{"formula": "Heusler VNi2Sn", "sg": "Fm-3m", "xc": "DFT (PBE)", "volume per atom [Å3/atom]": 13.8, "lab value": "volume = 13.74 Å³/atom (diffraction)"}
{"formula": "InI", "sg": "Fm-3m", "xc": "DFT (PBE)", "volume per atom [Å3/atom]": 43.3, "lab value": "InI (Cmcm): volume = 37.20 Å³/atom (diffraction)"}
{"formula": "HfSn3O6", "sg": "P4/mmm", "xc": "DFT (PBEsol)", "volume per atom [Å3/atom]": 13.6}
{"formula": "Ru2CoNi", "sg": "P3m1", "xc": "DFT (PBEsol)", "volume per atom [Å3/atom]": 12.1}
{"formula": "TaReS2Se2", "sg": "P3m1", "xc": "rev-vdW-DF2", "volume per atom [Å3/atom]": 19.7}
{"formula": "YCd4SbO4", "sg": "P4/mmm", "case": "at 5 GPa", "xc": "DFT (PBE)", "volume per atom [Å3/atom]": 17.4}
{"formula": "Hf4SnGeSi2O16", "sg": "P-4m2", "case": "+0.8% uniaxial strain along [001]", "xc": "DFT (PBEsol)", "volume per atom [Å3/atom]": 11.5}
{"formula": "w-BN", "case": "+2% biaxial strain in the (0001) plane", "xc": "PET-MAD-S 1.6 (machine-learned potential)", "volume per atom [Å3/atom]": 6.1, "lab value": "unstrained BN (F-43m): volume = 5.91 Å³/atom (diffraction)"}
{"formula": "Y2Se2HI", "sg": "Pmm2", "xc": "DFT (PBEsol)", "volume per atom [Å3/atom]": 23.3}
{"formula": "A-type Y2O3", "sg": "P-3m1", "xc": "DFT (PBE)", "volume per atom [Å3/atom]": 13.8, "lab value": "Y2O3 (Ia-3): volume = 14.87 Å³/atom (diffraction)"}
{"formula": "Ca2RuPbO6", "sg": "P4/mmm", "xc": "MACE-MPA-0 (machine-learned potential)", "volume per atom [Å3/atom]": 13.8}
{"formula": "LiInOTe", "sg": "Pmm2", "case": "-2.25% biaxial strain in the (001) plane", "xc": "r2SCAN meta-GGA", "remark": "doubtful: it relaxed to a cell whose proportions differ from the given one's by over 8%", "volume per atom [Å3/atom]": 21.2}
{"formula": "InGa2BP4", "sg": "P3m1", "case": "P3m1 order with 40% unlike pairs", "xc": "DFT (PBE)", "volume per atom [Å3/atom]": 19.8}
{"formula": "Nb4CN3", "sg": "Pmm2", "xc": "MACE-MPA-0 (machine-learned potential)", "volume per atom [Å3/atom]": 11.1}
{"formula": "Mo5Ge3", "sg": "I4/mcm", "xc": "DFT-LDA", "volume per atom [Å3/atom]": 14.5}
{"formula": "Ag9InAuBi", "sg": "P3m1", "xc": "DFT (PBE)", "volume per atom [Å3/atom]": 19.3}
{"formula": "zinc blende InN", "xc": "DFT (PBE)", "volume per atom [Å3/atom]": 16.5, "lab value": "InN (P63mc): volume = 15.39 Å³/atom (diffraction)"}
{"formula": "MgLa2TiO6", "sg": "P4/mmm", "xc": "r2SCAN meta-GGA", "volume per atom [Å3/atom]": 12.0, "lab value": "MgLa2TiO6 (P21/c): volume = 12.10 Å³/atom (diffraction)"}
{"formula": "ZrSiS", "sg": "P4/nmm", "case": "+0.8% uniaxial strain along [100]", "xc": "DFT (PBE)", "volume per atom [Å3/atom]": 17.2, "lab value": "unstrained ZrSiS (P4/nmm): volume = 16.86 Å³/atom (diffraction)"}
{"formula": "Pb2HfTiO6", "sg": "Amm2", "xc": "SevenNet-l3i5 (machine-learned potential)", "volume per atom [Å3/atom]": 13.9}
{"formula": "ZnTe", "sg": "P6422", "xc": "DFT (PBE)", "volume per atom [Å3/atom]": 26.7, "lab value": "ZnTe (F-43m): volume = 28.22 Å³/atom (diffraction)"}
{"formula": "Si4Ge2CSn", "sg": "P3m1", "case": "P3m1 order with 8% unlike pairs", "xc": "PET-MAD-S 1.6 (machine-learned potential)", "volume per atom [Å3/atom]": 19.7}
{"formula": "Mn2Pd3Ag3", "sg": "I4mm", "case": "-0.75% uniaxial strain along [001]", "xc": "DFT (PBE)", "volume per atom [Å3/atom]": 16.1}
{"formula": "C14 ZrFe2", "sg": "P63/mmc", "case": "at 4.5 GPa", "xc": "SevenNet-l3i5 (machine-learned potential)", "volume per atom [Å3/atom]": 14.1, "lab value": "ZrFe2 (Fd-3m) at ambient pressure: volume = 14.83 Å³/atom (diffraction)"}
{"formula": "Sr2CuO4", "sg": "I4/mmm", "case": "-3% uniaxial strain along [001]", "xc": "DFT-LDA", "volume per atom [Å3/atom]": 12.2}
{"formula": "Ta3CN2", "sg": "Amm2", "case": "-1.5% biaxial strain in the (001) plane", "xc": "MACE-MPA-0 (machine-learned potential)", "volume per atom [Å3/atom]": 11.4}
{"formula": "fluorite-type NiSi2", "case": "+2% biaxial strain in the (001) plane", "xc": "GFN1-xTB (tight binding)", "volume per atom [Å3/atom]": 15.0, "lab value": "unstrained NiSi2 (Fm-3m): volume = 13.17 Å³/atom (diffraction)"}
{"formula": "Hg3Zn3SeTe5", "sg": "P3m1", "xc": "WC", "volume per atom [Å3/atom]": 29.9}
{"formula": "MoSTe", "sg": "P63mc", "xc": "PBE+D3(BJ)", "volume per atom [Å3/atom]": 20.3}
{"formula": "ordered Sn0.875Ge0.125", "sg": "P-43m", "case": "+1.5% biaxial strain in the (110) plane", "xc": "PET-OMAD-S (machine-learned potential)", "volume per atom [Å3/atom]": 33.8}
{"formula": "NbTiMoN3", "sg": "Amm2", "xc": "r2SCAN meta-GGA", "volume per atom [Å3/atom]": 10.2}
{"formula": "Al2O3", "sg": "R3m", "case": "-2% biaxial strain in the (0001) plane", "xc": "rigid-ion Morse (force field)", "volume per atom [Å3/atom]": 8.6, "lab value": "unstrained Al2O3 (R-3c): volume = 8.49 Å³/atom (298 K, diffraction)"}